{"formula": "AgPtB", "sg": "P6̄m2, No. 187", "case": "periodic 2/2 multilayer", "xc": "vdW-DF3-opt1", "ΔHf [eV per atom]": 0.25}
{"formula": "Sr₄SbBiO", "sg": "I4mm, No. 107", "xc": "HSE", "calculated band-gap energy [eV]": 1.57}
{"formula": "Cs₂MnCdBr₆", "sg": "P3̄m1, No. 164", "case": "periodic 1/1 multilayer", "xc": "SOGGA", "maximum site-projected spin moment [μ_B]": 4.372}
{"formula": "CaMgSbH", "sg": "P-6m2", "xc": "GLLB-SC", "electron effective mass [m_0]": 0.30}
{"formula": "MgSiAsP", "sg": "P4̄, No. 81", "case": "periodic 2/2 multilayer", "xc": "r2SCAN+D4", "mh* (harmonic average over directions) [m_0]": 0.322}
{"formula": "Zr₂Mn₂Zn₆CuHg", "sg": "R3m, No. 160", "case": "periodic 1/1 multilayer", "xc": "r²SCAN", "ΔHf [eV per atom]": -0.14}
{"formula": "ordered WSi₀.₅Ge₁.₅", "sg": "Amm2, No. 38", "xc": "M06-SX", "DOS near EF (about ±0.4 eV) [states/eV per atom]": 0.095}
{"formula": "MnVRh2", "sg": "P4/mmm", "case": "1 + 1 superlattice", "xc": "GGA-PBEsol", "remark": "not the ground state", "net spin moment [Bohr magnetons per atom]": 0.83}
{"formula": "Heusler FeCo₂Ge", "sg": "Fm3̄m, No. 225", "xc": "HISS", "net spin moment [Bohr magnetons per atom]": 1.50, "expt.": "saturation moment per atom = 1.42 μB (polycrystal, saturation magnetisation at 5 K)"}
{"formula": "CdZn₂BiSb", "sg": "P3m1, No. 156", "case": "periodic 3/3 multilayer", "xc": "r²SCAN", "ΔHf [eV per atom]": 0.04}
{"formula": "Li₄Ag", "sg": "I4/m, No. 87", "xc": "rSCAN", "DOS near EF (about ±0.4 eV) [states/eV per atom]": 0.355}
{"formula": "Hf2ZrTiC2Si2", "sg": "Pm", "case": "1 + 1 superlattice", "xc": "GGA-PBEsol", "ΔHf [eV per atom]": -0.83}
{"formula": "LiLaCu₂P₂", "sg": "P3̄m1, No. 164", "xc": "PET-MAD-S 1.6 (machine-learned potential)", "average volume per atom [Å^3/atom]": 16.2}
{"formula": "Y4Ru2Zn2BC", "sg": "Pmma", "case": "2 + 2 superlattice", "xc": "HISS", "DOS near EF (about ±0.4 eV) [states/eV per atom]": 0.350}
{"formula": "TaNbNi₃", "sg": "P4mm, No. 99", "case": "periodic 1/1 multilayer", "xc": "GGA-PBEsol", "DOS near EF (about ±0.4 eV) [states/eV per atom]": 0.605}
{"formula": "K₂AgF₅", "sg": "P4/mmm, No. 123", "xc": "optPBE-vdW", "DOS near EF (about ±0.4 eV) [states/eV per atom]": 0.430}
{"formula": "Ta2Ni3", "sg": "P4/nmm", "xc": "GGA-PBEsol", "DOS near EF (about ±0.4 eV) [states/eV per atom]": 0.526}
{"formula": "B27 TiSi", "xc": "HSE", "remark": "doubtful: it includes the strain energy of another functional's geometry", "ΔHf [eV per atom]": -0.83, "expt.": "formation enthalpy = -39.2 kcal/mol (298 K)"}
{"formula": "ZrRhPdAg", "sg": "Pmmm, No. 47", "xc": "r²SCAN", "ΔHf [eV per atom]": -0.59}
{"formula": "C15 HfCr₂", "xc": "HSE", "DOS near EF (about ±0.4 eV) [states/eV per atom]": 0.449, "Voigt–Reuss–Hill shear modulus [GPa]": 67.19, "aggregate Young's modulus Y (VRH) [GPa]": 182.4, "elastic stiffness c11 [GPa]": 283.3, "elastic stiffness c12 [GPa]": 178.2, "elastic stiffness c44 [GPa]": 79.19}
{"formula": "A15 Mo₃Si", "xc": "HSEsol", "average volume per atom [Å^3/atom]": 14.1, "expt.": "volume = 14.64 Å³/atom (diffraction)"}
{"formula": "MgCoPtIn", "sg": "P4/mmm, No. 123", "case": "periodic 2/2 multilayer", "xc": "r²SCAN", "ΔHf [eV per atom]": -0.27}
{"formula": "La₂Au₈InAg", "sg": "P4̄m2, No. 115", "case": "periodic 1/1 multilayer", "xc": "r²SCAN", "ΔHf [eV per atom]": -0.51}
{"formula": "AlB2", "sg": "P6/mmm", "xc": "r2SCAN+rVV10", "remark": "doubtful: it includes the strain energy of another functional's geometry", "ΔHf [eV per atom]": -0.06, "expt.": "formation enthalpy = -16 kcal/mol (298 K)"}
{"formula": "Ba₂Mg₄CoPt", "sg": "C2/m, No. 12", "case": "periodic 2/2 multilayer", "xc": "GGA-PBEsol", "net spin moment [Bohr magnetons per atom]": 0.04}
{"formula": "Zr₂GaC", "sg": "R3m, No. 160", "xc": "SG4", "remark": "doubtful: it includes the strain energy of another functional's geometry", "ΔHf [eV per atom]": -0.78}
{"formula": "LaAlTeSe", "sg": "P1, No. 1", "case": "periodic 2/2 multilayer", "xc": "GGA-PBEsol", "ΔHf [eV per atom]": -1.21}
{"formula": "Nb₂NiRu", "sg": "P4/mmm, No. 123", "case": "periodic 1/1 multilayer", "xc": "GGA-PBEsol", "ΔHf [eV per atom]": -0.18}
{"formula": "La₂ScGaC", "sg": "P4/mmm, No. 123", "xc": "PET-OMAD-S (machine-learned potential)", "bulk modulus K [GPa]": 66}
{"formula": "MoWCr10", "sg": "Pmma", "case": "2 + 2 superlattice", "xc": "SevenNet-0 (machine-learned potential)", "ΔHf [eV per atom]": -0.04}
{"formula": "Cr₄BC", "sg": "P4/nbm, No. 125", "case": "periodic 1/1 multilayer", "xc": "LDA", "remark": "doubtful: it includes the strain energy of another functional's geometry", "ΔHf [eV per atom]": -0.20}
{"formula": "TaTiCo₂Pt₂Al₂", "sg": "Pmm2, No. 25", "case": "periodic 1/1 multilayer", "xc": "WC", "calculated band-gap energy [eV]": 0.00}